| Formula | Symmetry | System | measured | Theory | Remark | Result |
|---|---|---|---|---|---|---|
| Sb2Se3 | - | sheet | - | HSE06@PBE | - | calculated widest gap in the density of states around E_F 1.034 eV; calculated ε(lowest unoccupied) − ε(highest occupied) 1.034 eV |
| AgCu2Sn | Cmcm | (001) surface, 11.0 Å film | - | PET-OMAD-S (machine-learned potential) | - | surface formation energy 0.93 J m-2 |
| Ag3Pb | Fm-3m | - | - | EAM (force field) | - | K_0 90 GPa |
| ordered W0.4Mo0.6 | No. 69 | - | - | DFT (PBEsol) | - | density of states within about 0.2 eV of the Fermi energy 0.543 states/eV per atom |
| CoCu2Ti intermetallic | No. 99 | (110)-oriented surface, slab thickness = 4.3 Å | - | MACE-MPA-0 (machine-learned potential) | - | surface formation energy 1.52 J m-2 |
| YAlO3 | Imma | La substituting for Y, 1 in 8 | - | r2SCAN meta-GGA | - | lattice parameter a 5.224 Å; b 7.428 Å; unit-cell edge length c 5.264 Å; ⟨d_NN⟩ (dopant site, 5-fold coordination) 2.433 Å; atomic volume change ΔΩ/Ω_0 1.062 % |
| Ba4ZrSnHf2O12 | No. 139 | - | - | DFT (PBE) | - | mass density 7.305 g/cm3; average nearest-neighbor distance ⟨d_NN⟩ 2.272 Å; lattice parameter a 5.946 Å; unit-cell edge length c 16.82 Å; average nearest-neighbor distance around Zr (CN = 6) 2.110 Å; average nearest-neighbor distance around Sn (CN = 6) 2.101 Å |
| ordered W0.5Mo0.5O3 | No. 31 | sheet, 1-layer slab | - | DFT-LDA | doubtful | electron affinity 7.37 eV |
| MgSnN2 (magnesium tin nitride) | No. 187 | - | MgSnN2 (alloy, Fm-3m): band gap = 2.3 eV | DFT (PBE) | - | calculated band gap E_g 0.00 eV |
| Mg2Ir4GaSb (magnesium iridium gallium antimonide) | No. 166 | V_Ir[0] center (14-fold site), periodic cell with 32 atoms | - | DFT (PBE) | doubtful | density of states within about 0.4 eV of the Fermi energy 0.319 states/eV per atom |
| PtAgCu2 | Pmm2 | - | - | WC | doubtful: it includes the strain energy of another functional's geometry | ΔH_f 0.02 eV/atom |
| B6P5As | No. 8 | Si_P center (site 5 of 5), doped with 20% silicon | - | r2SCAN meta-GGA | - | lattice parameter a 10.83 Å; b 3.215 Å; unit-cell edge length c 9.266 Å; ⟨d_NN⟩ (dopant site, 4-fold coordination) 2.042 Å; atomic volume change ΔΩ/Ω_0 1.458 % |
| B1 RbF(001) | - | slab thickness = 17.2 Å | - | PBE+D3 | doubtful: it includes the strain energy of another functional's geometry | surface formation energy 0.27 J m-2 |
| Mn2SeTe | P-6m2 | - | - | HSE06 hybrid DFT | - | highest spin moment of any atom 4.296 μB |
| spinel CdCr2Se4 | No. 227 | - | a = 10.755 Å (spinel), density = 5.68 g/cm³ (spinel) | DFT (PBEsol) | - | lattice parameter a 10.68 Å; mass density 5.800 g/cm3; average nearest-neighbor distance ⟨d_NN⟩ 2.528 Å; average nearest-neighbor distance around Cd (CN = 4) 2.599 Å |
| Y2Al3SnSi (yttrium aluminum tin silicide) | No. 8 | (010)-oriented surface, slab thickness = 8.2 Å | - | r2SCAN meta-GGA | - | density of states within about 0.2 eV of the Fermi energy 0.483 states/eV per atom |